PET-OMAD-S (machine-learned potential) predicts that AuGaSe2 (space group I-42m) has an incompressibility of 30 GPa. PBEsol+D3(BJ) gives a neutral tellurium vacancy (V_{Te}) (site 2 of 3) in Cd2Hg2STe3 (space group #25) (vs. pure elements, 32 atoms/cell) (remark: doubtful: it includes the strain energy of another functional's geometry) a formation energy E_f of 1.99 eV. PET-OMat-S (machine-learned potential) predicts that rhodium replacing platinum (Rh_{Pt}) (4-fold site) in La2CoPt3Ge4 (space group #21) (substitution level 1/9) has a substitution energy of 0.18 eV. PBEsol predicts that the neutral hafnium self-interstitial (Hf_{i}) in RaHfS3 (space group #6) (30 atoms per supercell) has a largest atomic shift in the host crystal of 0.837 Å. LAK predicts that bismuth replacing lead (Bi_{Pb}) in PbTe3 (space group #129) (substitution level 1/8) (remark: doubtful: it includes the strain energy of another functional's geometry) has a substitution energy of 0.41 eV. WC predicts that the (11-20) MgZn2N2 surface (space group #164) (film thickness 9.9 Å) has an IP of 4.17 eV. CAM-B3LYP predicts that orthorhombic antiperovskite Sr3SiO has a theoretical largest E_g near the Fermi energy of 3.556 eV and a theoretical electronic gap between occupied and empty levels of 3.556 eV. In experiments on it, the band gap is 0.84 eV (powder, diffuse reflectance). PBEsol gives a neutral Sb vacancy in BaIn2Sb (space group P4mm) (32-atom cell) an average DOS within approximately ±0.4 eV of the Fermi level of 0.372 states/eV per atom. r2SCAN gives the (100) surface of Fr2RbNbTe4 (space group I-42m) (13.8 Å film) (remark: doubtful: the cells may differ in a second way, such as a distortion that only some of them made, so their differences needn't come from the stated change) an electron affinity χ of 3.60 eV. HSE06 predicts that a neutral Al vacancy in In3Al2N5 (space group I-4m2) (50-atom cell, from the pure elements) (remark: doubtful: it includes the strain energy of another functional's geometry) has a formation energy E_f of 9.15 eV. HSE12 predicts that germanium carbide (space group #136) has a theoretical E_gap of 3.31 eV. WC predicts that a neutral O vacancy (site 3 of 4) in KLuW2O8 (space group C2/c) (48-atom cell, from the pure elements) (remark: doubtful: it includes the strain energy of another functional's geometry) has a formation energy E_f of 5.32 eV. LDA gives the (110) VWPd4 surface (space group #123) (film thickness 7.7 Å) a WF of 4.79 eV. HSEsol predicts that the (100) surface of BaPd2InGe (space group P4/nmm) (9.0 Å film) has a theoretical E_gap of 0.00 eV. PET-MAD-S 1.6 (machine-learned potential) predicts that Zr3SiN (space group Cmcm) (remark: without LO-TO splitting) has a top zone-centre optical mode of 518 1/cm. r2SCAN predicts that a neutral oxygen vacancy (Vac_{O}) (site 3 of 3) in V2AgO6 (space group #2) (36 atoms per supercell) has a net μ_spin per cell of 2.002 μB and a highest spin moment of any atom of 0.377 μB.